Simulation summary

| Crystal | Space group | Case | Method | Remark | Result | experiment |
|---|---|---|---|---|---|---|
| η-Sn$_4$Au | Ccce | +3% axial strain along [100] at fixed cross-section | r²SCAN+rVV10 | - | density of states within about 0.2 eV of the Fermi level 0.435 states/eV per atom | - |
| Rh$_2$HgO$_4$ | Fd$\bar{3}$m | - | optB88-vdW | - | theoretical band gap 0.66 eV | - |
| Al$_4$Cu$_3$Ag | Cmmm | - | MACE-MPA-0 (machine-learned potential) | without LO-TO splitting | top optical phonon 279 cm-1 | - |
| SnCuS$_3$ | R$\bar{3}$ | - | rVV10 | without LO-TO splitting | top optical phonon 322 cm-1 | - |
| RuOsMg$_2$O$_8$ | P2 | - | DFT-PBEsol | - | density of states within about 0.4 eV of the Fermi level 0.501 states/eV per atom; spin polarisation near the Fermi level -0.45 %; largest spin moment on one atom 0.839 μB | - |
| LaRb$_3$Br$_6$ | C2/m | - | DFT-PBEsol | - | mean electronic relative permittivity 2.772; long-wavelength refractive index (mean over directions) 1.665 | - |
| AlInCu$_2$SeS$_3$ | P1 | - | PET-MAD-S 1.6 (machine-learned potential) | - | shear modulus (Hill average) 26.69 GPa; Young's modulus (Hill average) 71.14 GPa; highest zone-centre vibration of the computed cell 412.5 cm⁻¹; energy of mixing from Cu2InAlS4 and Cu2InAlSe4 in the I-4 structure 3.681 meV/atom; Poisson's ratio (Hill average) 0.333; longitudinal speed of sound in a polycrystal 4.870 km/s | - |
| AlYMgGe$_2$ | P3m1 | - | DFT (LDA) | - | volume 20.8 Å³/atom | - |
| InGeSb | P63mc | - | hybrid DFT (HSE06) | - | density of states within about 0.2 eV of the Fermi level 0.359 states/eV per atom; shear modulus (Hill average) 20.79 GPa; Young's modulus (Hill average) 51.53 GPa; elastic constant C11 64.36 GPa; elastic constant C12 31.88 GPa; elastic constant C13 16.21 GPa | - |
| Mo2SiGe | Pmmm | - | BEEF-vdW | - | energy of formation 0.12 eV/atom | - |
| Pd$_5$Mg | Cmmm | - | DFT-PBEsol | - | density of states within about 0.2 eV of the Fermi level 1.037 states/eV per atom | - |
| half-Heusler PbNiHf | - | - | OFR2 | - | hole mass (harmonic mean over directions) 0.444 m_e | - |
| Sn$_3$Te$_2$Se | R32 | - | DFT-PBEsol | without LO-TO splitting | top optical phonon 106 cm-1 | - |
| Ge$_4$SnSSe$_4$ | R3m | uniaxial strain ∥ [1$\bar{1}$00]: +2.25% | hybrid DFT (HSE06) | - | theoretical smallest direct gap 0.611 eV; energy relative to the unstrained cell 2.099 meV/atom; uniaxial stress, positive in tension 1.147 GPa | - |
| CdSnSeTe | P6$_3$mc | - | r²SCAN+rVV10 | doubtful | mean electron mass 0.12 m_e | - |
| ordered Ga$_{0.5}$Al$_{0.5}$As | P3m1 | (0001) in-plane biaxial strain of +1% | DFT (r2SCAN) | - | volume 23.2 Å³/atom | - |
| Cs2NaAlF6 | Fm-3m | - | vdW-DF-cx | - | lowest optical phonon at the zone centre (negative if imaginary) 87.72 cm⁻¹ | - |
| Au2Ge2BiSb | Pm | - | hybrid DFT (HSE06) | doubtful: it relaxed to a cell whose proportions differ from the given one's by over 8% | lowest optical phonon at the zone centre (negative if imaginary) 36.62 cm⁻¹ | - |
| Au$_3$Ta | Pmmn | - | rMS-RPBEl | - | theoretical band gap 0.00 eV | - |
| MgAg2SnS4 | I-42m | - | DFT-PBEsol | - | hole mass (harmonic mean over directions) 0.269 m_e; shear modulus (Hill average) 15.00 GPa; Young's modulus (Hill average) 41.57 GPa; elastic constant C11 70.79 GPa; elastic constant C12 56.15 GPa | - |
| ordered Ge$_{0.25}$Si$_{0.75}$ | Pmmn | (001) in-plane biaxial strain of +3% | hybrid DFT (HSE06) | - | theoretical smallest direct gap 0.861 eV | - |
| Cs2MgICl3 | Immm | - | hybrid DFT (HSE06) | - | hole mass (harmonic mean over directions) 1.324 m_e | - |
| CoSrO$_6$Br | P312 | uniaxial strain ∥ [0001]: -0.5% | DD-RSH-CAM | - | theoretical band gap 4.70 eV | - |
| Al$_2$PdRu$_2$ | Fmm2 | - | r²SCAN+rVV10 | - | density of states within about 0.4 eV of the Fermi level 0.892 states/eV per atom | - |
| Sc$_2$AsTe | P6$_3$/mmc | - | DFT-PBEsol | without LO-TO splitting | top optical phonon 266 cm-1 | - |
| GeSb$_2$Se$_4$ | R$\bar{3}$m | pressure: 0.5 GPa | rVV10 | - | volume 26.6 Å³/atom | - |
| AlGa$_5$P$_4$As$_2$ | P3m1 | - | hybrid DFT (HSE06) | - | lowest optical phonon at the zone centre (negative if imaginary) 45.33 cm⁻¹ | - |
| B20-type manganese monogermanide | - | pressure: 15 GPa | WC | - | density of states within about 0.2 eV of the Fermi level 0.899 states/eV per atom; spin polarisation near the Fermi level -12.40 %; largest spin moment on one atom 1.212 μB | MnGe (P213): ordered moment = 1.81 μB (for Mn, in a model of a helix of constant moment, at 1.8 K, by neutron diffraction, on a powder) |
| wurtzite BeTe | P63mc | - | hybrid DFT (HSE06) | - | theoretical band gap 2.94 eV | BeTe (F-43m): band gap = 2.8 eV |
| Zn$_3$AgKS$_3$O | Cm | - | evGW0@r²SCAN | - | theoretical band gap 1.80 eV | - |
| Al$_2$B$_3$N$_5$ | Imm2 | pressure: 6 GPa | PET-OMat-S+D3(BJ) (machine-learned potential) | - | mean lattice thermal conductivity at 300 K 110.4 W/(m K); mean lattice thermal conductivity at 300 K with a single isotope of each element 114.4 W/(m K) | - |
| zinc telluride | F$\bar{4}$3m | - | DD-RSH-CAM | - | theoretical smallest direct gap 2.604 eV | band gap = 2.25 eV (zinc blende) |